LiReCl6 (C2/m)
functional: rVV10
remark: without LO-TO splitting
highest optical phonon frequency at Γ: 359 cm⁻¹

wurtzite CdSe, biaxial ε<sub>∥</sub> = -0.8%, (11-20) plane
functional: DFT (r2SCAN)
remark: without LO-TO splitting
highest optical phonon frequency at Γ: 188 cm⁻¹

tetragonal SbSO (I4/mmm, #139), uniaxially strained by +1% along [110]
functional: DFT (PBEsol)
remark: without LO-TO splitting
highest optical phonon frequency at Γ: 509 cm⁻¹

A15 AuV<sub>3</sub> (Pm-3n, #223)
functional: DFT (PBEsol)
remark: without LO-TO splitting
highest optical phonon frequency at Γ: 238 cm⁻¹

Zr6Cr3Ir2Pt (Cmmm)
functional: DFT (PBEsol)
remark: without LO-TO splitting
highest optical phonon frequency at Γ: 246 cm⁻¹

cubic CoMn<sub>2</sub>Ge (F-43m, #216), uniaxially strained by +1.5% along [001]
functional: hybrid DFT (HSE06)
remark: without LO-TO splitting
highest optical phonon frequency at Γ: 270 cm⁻¹

rhombohedral Zn<sub>4</sub>HgTe<sub>5</sub> (R3m, #160), P = 1 GPa
functional: PET-OMat-S (machine-learned potential)
remark: without LO-TO splitting
highest optical phonon frequency at Γ: 190 cm⁻¹

tetragonal ZnAg<sub>2</sub>SiS<sub>4</sub> (I-4, #82), uniaxially strained by +1.6% along [110]
functional: DFT (PBEsol)
remark: without LO-TO splitting
highest optical phonon frequency at Γ: 487 cm⁻¹

cotunnite-type ZrO<sub>2</sub> (Pnma, #62)
functional: DFT-LDA
remark: without LO-TO splitting
highest optical phonon frequency at Γ: 694 cm⁻¹
experimental value: ZrO2 (monoclinic, P21/c): highest zone-centre phonon = 757 cm⁻¹ (highest Raman-active mode, Raman spectroscopy)

orthorhombic NaKO (Cmce, #64)
functional: DFT (r2SCAN)
remark: without LO-TO splitting
highest optical phonon frequency at Γ: 414 cm⁻¹

rhombohedral Zn<sub>3</sub>Hg<sub>2</sub>SSe<sub>4</sub> (R3m, #160), biaxial ε<sub>∥</sub> = +2.4%, (11-20) plane
functional: PET-OMAD-S (machine-learned potential)
remark: without LO-TO splitting
highest optical phonon frequency at Γ: 291 cm⁻¹

rhombohedral Al<sub>3</sub>In<sub>2</sub>As<sub>3</sub>P<sub>2</sub> (R3m, #160), P = 3 GPa
functional: DFT (PBEsol)
remark: without LO-TO splitting
highest optical phonon frequency at Γ: 461 cm⁻¹

tetragonal PdRh<sub>3</sub>Y<sub>4</sub> (P4/mmm, #123)
functional: PET-OMat-S (machine-learned potential)
remark: without LO-TO splitting
highest optical phonon frequency at Γ: 208 cm⁻¹

orthorhombic AlCuTa (Imma, #74)
functional: DFT (PBEsol)
remark: without LO-TO splitting
highest optical phonon frequency at Γ: 515 cm⁻¹

monoclinic ZrS<sub>2</sub> (C2/m, #12)
functional: DFT (PBEsol)
remark: without LO-TO splitting
highest optical phonon frequency at Γ: 394 cm⁻¹
experimental value: ZrS2 (P-3m1): highest zone-centre phonon = 335 cm⁻¹ (Raman at room temperature)

monoclinic TaV<sub>2</sub>C<sub>2</sub> (C2/c, #15)
functional: DFT (PBEsol)
remark: without LO-TO splitting
highest optical phonon frequency at Γ: 735 cm⁻¹

rhombohedral HgMgLi<sub>2</sub>F<sub>6</sub> (R3, #146)
functional: DFT (r2SCAN)
remark: without LO-TO splitting
highest optical phonon frequency at Γ: 449 cm⁻¹

monoclinic InWO<sub>4</sub> (P2<sub>1</sub>/c, #14), uniaxially strained by -2.4% along [100]
functional: DFT (PBEsol)
remark: without LO-TO splitting
highest optical phonon frequency at Γ: 767 cm⁻¹

tetragonal Co<sub>3</sub>MoTi<sub>4</sub> (P4/mmm, #123)
functional: DFT (PBEsol)
remark: without LO-TO splitting
highest optical phonon frequency at Γ: 336 cm⁻¹

cubic AlCu<sub>2</sub>Pt (F-43m, #216)
functional: SevenNet-0 (machine-learned potential)
remark: without LO-TO splitting
highest optical phonon frequency at Γ: 234 cm⁻¹

cubic HgO<sub>2</sub> (Pa-3, #205)
functional: DFT (PBEsol)
remark: without LO-TO splitting
highest optical phonon frequency at Γ: 790 cm⁻¹

orthorhombic Cu<sub>5</sub>Co (Cmmm, #65)
functional: PET-OMat-S (machine-learned potential)
remark: without LO-TO splitting
highest optical phonon frequency at Γ: 255 cm⁻¹

trigonal InNaSe<sub>2</sub> (P-3m1, #164), biaxial ε<sub>∥</sub> = -3%, (0001) plane
functional: DFT (r2SCAN)
remark: without LO-TO splitting
highest optical phonon frequency at Γ: 225 cm⁻¹

GaAl2As3 (I-4m2)
functional: DFT (PBEsol)
remark: without LO-TO splitting
highest optical phonon frequency at Γ: 383 cm⁻¹